Simulation summary

NbMo3Se7Te (P3m1), at 4.5 GPa | r2SCAN+D3(BJ) | density of states within about 0.4 eV of the Fermi level: 0.238 states/eV per atom
chalcopyrite MgSiP2 | DFT (PBEsol) | volume: 20.7 Å³/atom; vs expt.: volume 20.65 Å³/atom (diffraction)
SnNbS2Se2 (P-3m1) | rVV10 | lattice constant a: 3.648 Å | lattice constant c: 12.02 Å | density: 5.198 g/cm³ | mean distance to the nearest neighbour: 2.631 Å
RhCuF4 (Cmmm) | rVV10 | density of states within about 0.2 eV of the Fermi level: 0.421 states/eV per atom | spin polarisation near the Fermi level: 1.17 % | largest spin moment on one atom: 0.144 μB
Cd2BeSTe2 (P63mc) | PET-OMat-S+D3(BJ) (machine-learned potential) | volume: 26.9 Å³/atom
Cu2K2SeS (C2/m) | hybrid DFT (HSE06) | theoretical band gap: 1.46 eV
hexagonal WN (P-6m2), +2% biaxial strain in the (10-10) plane, other dimensions held | hybrid DFT (HSE06) (remark: without LO-TO splitting) | highest zone-center phonon frequency: 450 cm-1
HfTi3Zn4 (I4/mmm) | DFT (r2SCAN) | lowest optical phonon at the zone centre (negative if imaginary): 46.20 cm⁻¹
AlGaZn2Ca (Imm2), on the lattice of LaZn2GaAl | DFT (LDA) | density of states within about 0.2 eV of the Fermi level: 0.310 states/eV per atom
orthorhombic SnTi3 | MACE-MPA-0 (machine-learned potential) | volume: 17.9 Å³/atom
Al3LiTi2 (Cmmm) | MS-B86bl (remark: doubtful: it includes the strain energy of another functional's geometry) | formation energy: -0.30 eV/atom
Lu3C (Immm) | hybrid DFT (HSE06) | theoretical band gap: 0.00 eV